Mg₄CuIn (space group C2/c, No. 15) by r²SCAN -> density ρ 3.68 g/cm3, E_hull (compound itself excluded from the hull) 26 meV/atom, cohesive energy 2.28 eV/atom, density of states at the Fermi energy 0.33 per eV per atom
Li₂NiO₃ (space group C2/m, No. 12) by HSE06 with spin-orbit coupling where it matters, averaged at 300 K, over all directions -> direction-averaged hole mass from HSE06 3.50 m_e
bcc V by r2SCAN+rVV10 -> cell volume per atom 13 A^3/atom [experiment: volume 13.73 Å³/atom (diffraction)]
Sr₆Nb₇O₂₁ (space group R3̄, No. 148) by G0W0 from r2SCAN -> band narrowing at E_F from r2SCAN to G0W0 8 %, occupied band width W_occ (G0W0 starting from r²SCAN) 0.85 eV, quasiparticle renormalization factor Z at E_F from G₀W₀ on top of r²SCAN 0.63
Sr₃Zn₂As₄ (space group C2/m, No. 12), (101̄) facet by r²SCAN -> work function φ 3.6 eV
Mg2Cu (space group Fddd) by anisotropic Eliashberg theory in r2SCAN -> r2SCAN superconducting critical temperature from the anisotropic Eliashberg equations with any spin–orbit coupling (SOC) correction applied 0.0 K
AlB2-type VB₂ (space group P6/mmm, No. 191) by r²SCAN -> density ρ 5.18 g/cm3, E_hull (compound itself excluded from the hull) -61 meV/atom, cohesive energy 6.46 eV/atom, density of states at the Fermi energy 0.39 per eV per atom [experiment: density 5.1 g/cm³ (hexagonal, X-ray), cohesive energy 438.2 kcal/mol (derived from the formation enthalpy)]
AgInGeS₄ (space group I4̄, No. 82) by r2SCAN+rVV10 -> cell volume per atom 23 A^3/atom
Ca₂V₂O₇ (space group C2/m, No. 12) by r²SCAN -> shear modulus G 32 GPa, elastic modulus 84 GPa
Ti₅Sn₂ (space group C2/m, No. 12) by r²SCAN -> density ρ 6.20 g/cm3, E_hull (compound itself excluded from the hull) 32 meV/atom, cohesive energy 4.61 eV/atom, density of states at the Fermi energy 0.73 per eV per atom
Nb₂C (space group P3̄m1, No. 164) by r²SCAN -> formation energy per atom -0.6 eV/atom [experiment: Nb2C (phase not stated): formation enthalpy -190 kJ/mol (298 K)]
Sc₂Ni₂Sn (space group P4/mbm, No. 127) by r²SCAN -> net transport spin polarization along the majority-spin direction 0.00 %, minimum plasma energy ħω_p over all directions 3.11 eV, highest Drude plasma frequency along any direction 6.03 eV, resistivity–MFP product 12.6 10⁻¹⁶ Ω m², ρλ along the best axis 7.5 10⁻¹⁶ Ω m², ρ × λ (worst-case axis) 19.1 10⁻¹⁶ Ω m²
HfTa₂N (space group P4/nmm, No. 129) by r²SCAN -> √⟨v_F²⟩ 4.76 10⁵ m/s, ω_p,a 5.19 eV, plasma energy along the b direction 5.19 eV, plasma frequency along the c axis 3.79 eV
BaTi₂O₅ (space group C2, No. 5) by HSE -> magnetic moment per atom 0.0 μB per atom
SrZnOSe (space group P6₃mc, No. 186) by AMSET without the carriers' screening of phonons (r2SCAN's bands fitted to HSE06's, with spin-orbit coupling) -> μ_h (AMSET, 600 K) 7 cm²/Vs, AMSET power factor S²σ at optimal hole doping at 600 K 4.0 μW/(cm K²), p-type Seebeck coefficient S (10¹⁹ cm⁻³, 600 K, AMSET) 355 μV/K, maximum p-type thermoelectric figure of merit at 600 K (assumed κ_L) 0.16, AMSET hole mobility along the second-best axis at 600 K 10 cm²/Vs, Fröhlich scattering rate for holes in the pristine material at 600 K 314.8 per ps
AgZn₂GaSe₄ (space group I4̄2m, No. 121) by r2SCAN, at 0 K, by one route -> P_s 0 μC/cm²
Ti4Al3 (space group P6/mmm) by r2SCAN, from the Fermi surface -> average unscreened plasma frequency 3.54 eV
Cu₂MgSiSe₄ (space group Pmn2₁, No. 31), temperature: 600, carriers: holes, doping: 19 by r²SCAN -> thermoelectric power factor (PF) anisotropy ratio, best/worst axis, with hole doping optimized for the best axis (AMSET, T = 600 K) 5.2, maximum p-type thermoelectric figure of merit at 600 K (assumed κ_L) 0.34, DP constant for holes 0.9 eV, AMSET input high-frequency relative permittivity 7.0, relative permittivity ε_r (static, AMSET input) 9.0, effective polar-optical-phonon (POP) energy 35 meV
KAgNb₄P₂S₂₀ (space group P1, No. 1) by HSEsol, of the electrons alone, at long wavelengths -> Δn 0.528, RI 2.276
Cd6SnO8 (space group Fm-3m) by HSE -> calculated electronic band gap 1.4 eV
LiNb₂O₅ (space group Cmcm, No. 63), (023) facet by r²SCAN -> surface formation energy 0.9 J/m²
GaAlN2 (space group P3m1) by HSE -> assured HSE06 hole DOS effective mass 2.19 m_e
CaSiF6 (space group Fm-3m) by HSE -> calculated smallest valence-to-conduction band separation at the same k-point 9.72 eV
Cs₂NaMoBr₆ (space group Fm3̄m, No. 225) by r2SCAN+U+rVV10 with independent particles and r2SCAN+U+rVV10's gap -> ν_d 18.6, independent-particle electronic dielectric constant 3.61
MnCo₃Ge₂ (space group P3̄m1, No. 164) by r²SCAN -> magnetic moment per atom 1.0 μB per atom
Co₂Ge₃O₈ (space group Pmn2₁, No. 31) by r2SCAN+U (remark: the magnetic order is undecided) -> largest site-resolved magnetic moment 2.61 Bohr magnetons, magnetization 0.00 T, energy of the lowest non-ferromagnetic order relative to the ferromagnetic state -4 meV per magnetic atom
SiS (space group Cmc2₁, No. 36) by r2SCAN+rVV10 -> maximum over directions of the lattice thermal conductivity (LTC) at 300 K using r²SCAN with a dispersion correction 21.3 W/(m K)
fluorite EuF₂ by Boltzmann equation in r2SCAN -> fraction of the phonon thermal conductivity carried by interband tunneling at 300 K (r2SCAN BTE) 2.60 %, mean relative phonon linewidth at 300 K (BTE, r2SCAN) 3.37 %
Na₂AgSb (space group Cmcm, No. 63) by perturbation theory (r2SCAN) -> AMSET input high-frequency relative permittivity 10.2
Bi₂SbTe₃ (space group P3̄m1, No. 164) by r2SCAN+D4 -> shear modulus G 19 GPa, elastic modulus 46 GPa
CoTiO3 (space group R-3) by r2SCAN+U -> largest site-resolved magnetic moment 2.59 Bohr magnetons, magnetization 0.00 T, energy of the lowest non-ferromagnetic order relative to the ferromagnetic state -3 meV per magnetic atom [experiment: ordered moment 3.08 μB (for Co, at 1.5 K, by neutron diffraction, on a powder)]
Ag2ZnSiTe4 (space group I-4) by HSE -> calculated smallest valence-to-conduction band separation at the same k-point 1.56 eV, density ρ 5.65 g/cm3, E_hull (compound itself excluded from the hull) -17 meV/atom